Simulation summary

Formula  Symmetry  Case  measured  Theory  Volume [Å³ per atom]
Sr2Zn4Ga3Sn  P-4m2  -  -  DFT (PBEsol)  20.8
HT-TiPtGe  -  biaxially strained by -1.5% in the (001) plane  -  DFT (r2SCAN)  15.3
CoSn  Pm-3m, #221  -  -  SevenNet-0 (machine-learned potential)  15.5
PtAu5  P-62m, #189  -  -  DFT (r2SCAN)  17.2
Zr2SnC MAX phase  P6_3/mmc, #194  -  -  DFT (LDA)  17.2
Mg2Zn3O5  Imm2, #44  -  -  rigid-ion Morse (force field)  11.8
MgCdSe2  Amm2  +1% biaxial strain in the (100) plane  -  vdW-DF-cx  28.6
Hf3SSe3Te2  Cm, #8  -  -  rev-vdW-DF2  26.3
akimotoite (MgSiO3)  R-3  -1.5% uniaxial strain along [1-100]  unstrained MgSiO3 (R-3): volume 8.75 Å³/atom (diffraction)  DFT (r2SCAN)  8.7
TiTaCo  Fmmm, #69  -  -  PET-MAD-S 1.6 (machine-learned potential)  14.9
B2 VRu  Pm-3m  -  volume 13.37 Å³/atom (diffraction)  SCAN  13.1
Hf2RuIr  Fm-3m, #225  -  -  hybrid DFT (HSE06)  17.1
AlB2-type TiB2  P6/mmm, #191  -  volume 8.55 Å³/atom (diffraction)  DFT (PBEsol)  8.4
Rh8Au  I4/mmm, #139  biaxially strained by -3% in the (001) plane  -  MACE-MPA-0 (machine-learned potential)  14.1
BaSbH  P1, #1  biaxially strained by +1.5% in the (010) plane  -  SevenNet-0 (machine-learned potential)  30.0
LaHgSbS  R-3m, #166  biaxially strained by -3.6% in the (0001) plane  -  DFT (PBEsol)  26.7